| crystal | symmetry | case | expt. | functional | remark | computed Eg (direct) [eV] |
|---|---|---|---|---|---|---|
| Ba3CaTe4 | Cmmm | -1% biaxial strain in the (001) plane | - | DFT-PBEsol | - | 1.334 |
| ordered Mg₀.₅Zn₀.₅S | #160 | - | - | DSH | - | 4.387 |
| CdBe₂SSe₂ | #36 | - | - | evGW@r²SCAN | - | 4.336 |
| ordered CsBr₀.₇₅I₀.₂₅ | #65 | on the lattice of Fr4Br3I | - | LC-ωPBE | - | 9.823 |
| Al₂GaP₃ | #119 | +1.2% uniaxial strain along [001] | - | GLLB-SC | - | 2.995 |
| ordered In₀.₅Al₀.₅P | #115 | at 1.5 GPa | In0.5Al0.5P (alloy, F-43m): smallest direct gap = 2.69 eV (film, 5 K) | DFT-HSE06 | - | 2.107 |
| MgF₂ | #205 | at 2 GPa | MgF2 (P42/mnm) at ambient pressure: band gap = 12.2 eV | DFT-HSE06 | - | 9.571 |
| InBiSb₂Te₆ | #8 | - | - | rVV10 | doubtful: the gap is so narrow that the bands may be crossed or inverted | 0.462 |
| rock-salt MgSe | - | -3% uniaxial strain along [111] | unstrained MgSe (zinc blende, F-43m): band gap = 4.05 eV (300 K) | RS-DDH | - | 3.466 |
| BeCd2Zn5Te8 | R3m | - | - | r²SCAN0+SOC | - | 2.520 |
| CsRbH4N2 | Pm | +3% biaxial strain in the (001) plane | - | DD-r²SCANH | - | 5.214 |
| ZrLiNO | #187 | - | - | MS2 | - | 1.878 |